DFT results

Experiment gives WSe2 (P63/mmc) a highest zone-centre phonon of 310 cm⁻¹ (resonant Raman scattering). With r2SCAN+rVV10, we obtain for WSe2 in P-6m2 (remark: without LO-TO splitting) a maximum zone-center phonon frequency (no LO-TO splitting) of 309 cm-1.
With r2SCAN+rVV10, we obtain for 4H-PbI2 (at a temperature of 300 K) a frequency at 50% cumulative lattice thermal conductivity of 23 cm-1 and a frequency at 90% cumulative lattice thermal conductivity of 86 cm-1.
Calculations on mobile holes (h⁺) in monoclinic Ag2As3 in C2/m with HSE06 + spin-orbit coupling yield a 600 K Seebeck coefficient when doped to 1e+18 carriers per cubic centimeter of 645 μV/K, a 600 K Seebeck coefficient when doped to 1e+19 carriers per cubic centimeter of 467 μV/K, a 600 K Seebeck coefficient when doped to 1e+20 carriers per cubic centimeter of 271 μV/K and a 600 K Seebeck coefficient when doped to 1e+21 carriers per cubic centimeter of 94 μV/K.
With r2SCAN meta-GGA, we obtain for triclinic Ba2Ti11O24 in P1 (remark: signs depend on the cell's orientation) a piezoelectric constant d31 of -0.9 pC/N, a piezoelectric constant d32 of 0.2 pC/N, a piezoelectric constant d33 of 2.6 pC/N, a piezoelectric constant d34 of -6.3 pC/N, a piezoelectric constant d35 of -2.6 pC/N and a piezoelectric constant d36 of -6.0 pC/N.
With r2SCAN + spin-orbit coupling, we obtain for mobile holes (h⁺) in tetragonal C10H6CaN4O4 in I4_1/amd (remark: The holes are so heavy that they may hop rather than move in bands, which the calculation assumes) a 300 K Seebeck coefficient when doped to 1e+18 carriers per cubic centimeter of 761 μV/K, a 300 K Seebeck coefficient when doped to 1e+19 carriers per cubic centimeter of 563 μV/K, a 300 K Seebeck coefficient when doped to 1e+20 carriers per cubic centimeter of 364 μV/K and a 300 K Seebeck coefficient when doped to 1e+21 carriers per cubic centimeter of 160 μV/K.
Measurements on SiC (α) find an electronic permittivity of 6.7 (from n squared). With r2SCAN meta-GGA, we obtain for 19H-SiC in P3m1 a frequency of the strongest Raman-active phonon of 788 cm-1, a percentage of the total Raman spectral area in the strongest line of 34, a scattering efficiency of the strongest Raman-active phonon of 53 ×10⁻⁹ per cm per sr, a Raman scattering efficiency integrated over the whole spectrum of 150 ×10⁻⁹ per cm per sr and an average electronic contribution to the dielectric constant of 6.62.
Calculations on the XPS C 1s signal of orthorhombic Cr3C2 (reference: graphite, in space group 194) with r2SCAN meta-GGA yield a binding energy with respect to E_F of 282.97 eV, a core-level shift of -1.43 eV, an initial-state CLS of -0.10 eV and a relaxation contribution to the binding energy shift of -1.33 eV.
With r2SCAN + spin-orbit coupling, we obtain for monoclinic Y2Cl3 in C2/m (remark: The undoped crystal's own electrons and holes change the coefficient by 10 μV/K or more up to 10¹⁸ per cm³ at 600 K and up to 10²⁰ at 900 K, and the second set's often at heavier doping and lower temperature too. Those values, of which some even have their sign reversed, hang on the gap, and on giving electrons and holes the same relaxation time. r2SCAN usually makes a gap too narrow. HSE06 gives these bands a gap of 1.22 eV) a Seebeck coefficient at zero doping and T = 600 K of -401 μV/K and a Seebeck coefficient at zero doping and T = 900 K of -332 μV/K.